First-principles data

Ga$_{4}$NAs$_{2}$Sb [No. 82] by SevenNet-l3i5+D3(BJ) (machine-learned potential) => mean atomic volume 20.3 Å3/atom
BeHgS2 [P-4m2], -0.75% uniaxial strain along [001] by r²SCAN => mean atomic volume 19.5 Å3/atom
cadmium zirconium nitride (CdZr$_{3}$N) [No. 47] by HSE => mean atomic volume 18.6 Å3/atom
rhenium chromium boride (ReCrB$_{2}$) [No. 38] by r²SCAN => mean atomic volume 9.1 Å3/atom
GeSi$_{7}$ [No. 38] by LDA => mean atomic volume 20.0 Å3/atom
calcium cadmium oxide (Ca$_{3}$CdO$_{4}$) [No. 47], (001) biaxial strain, ε = -1.5% by GGA-PBEsol => mean atomic volume 13.1 Å3/atom
gadolinium silver telluride (GdAgTe$_{2}$) [No. 113] by MACE-MPA-0+D3(BJ) (machine-learned potential) => mean atomic volume 28.6 Å3/atom
cubic AuCaBi by HSE => mean atomic volume 27.5 Å3/atom; vs measured: volume = 26.80 Å³/atom (diffraction)
Y$_{3}$ScC$_{2}$S$_{2}$ [No. 156] by optB88-vdW => mean atomic volume 18.1 Å3/atom
LaYCu2O2Te2 [P4mm] by HSE => mean atomic volume 19.6 Å3/atom
In$_{2}$Ga$_{2}$SSe$_{3}$ [No. 6] by r²SCAN+D3(BJ) => mean atomic volume 26.2 Å3/atom
Ga$_{3}$AlN$_{2}$Sb$_{2}$ [No. 35] by HSE => mean atomic volume 18.5 Å3/atom